SrCuSF (space group Cmme, #67) by r2SCAN => V/N 18 Å3/atom [expt.: SrCuSF (P4/nmm): volume 16.94 Å³/atom (diffraction)]
BaHfV2O8 (space group P-3m1) by r2SCAN => V/N 17 Å3/atom
CuSbSe2 (copper antimony diselenide) (space group Pnma, #62) by HSE06+D3 => V/N 22 Å3/atom
Hf5H3 (space group R-3m) by r2SCAN => V/N 15 Å3/atom
cesium strontium vanadium oxide (Cs2SrV2O7) (space group R-3m, #166) by r2SCAN => V/N 22 Å3/atom
BaPbO2 (space group Pm) by r2SCAN => V/N 20 Å3/atom
indium zirconium selenide (InZrSe2) (space group R-3m, #166) by r2SCAN+rVV10 => V/N 26 Å3/atom
YMo2Al4 intermetallic (space group I4/mmm, #139) by r2SCAN => V/N 17 Å3/atom
Rb2Ge2Se5 (space group C2/c, #15) by r2SCAN => V/N 34 Å3/atom
AuSb7Te (space group P3m1, #156) by r2SCAN => V/N 29 Å3/atom
lithium palladium hydride (LiPdH) (space group P4/mmm, #123) by r2SCAN => V/N 10 Å3/atom
sodium niobium nitride (NaNbN2) (space group Cm, #8), spin-unpolarized by r2SCAN => V/N 12 Å3/atom
TiNbSbO6 (space group P21/c, #14) by r2SCAN => V/N 13 Å3/atom
CrTh2N3 (space group Immm) by r2SCAN+rVV10 => V/N 15 Å3/atom
sodium calcium antimonide (NaCaSb) (space group Pnma, #62) by HSE06+D3 => V/N 27 Å3/atom
NbP5O15 (space group C2, #5) by r2SCAN => V/N 14 Å3/atom
yttrium scandium gold silicide (YScAu2Si2) (space group P-6m2, #187) by r2SCAN => V/N 19 Å3/atom
BaSeS (space group P-1) by r2SCAN+rVV10 => V/N 31 Å3/atom
strontium nickel titanium oxide (Sr2NiTiO6) (space group Fm-3m, #225) by r2SCAN+rVV10 => V/N 11 Å3/atom
CaMgIn2 intermetallic (space group Fm-3m, #225) by PBEsol => V/N 25 Å3/atom
La2Th (space group R-3m) by r2SCAN => V/N 36 Å3/atom
potassium sodium magnesium chloride (K3NaMgCl6) (space group R-3c, #167) by r2SCAN => V/N 26 Å3/atom
ThAsSe (space group I4/mmm, #139) by r2SCAN+rVV10 => V/N 24 Å3/atom
barium tin tungsten oxide (Ba4SnW2O12) (space group R-3m, #166) by PBEsol => V/N 14 Å3/atom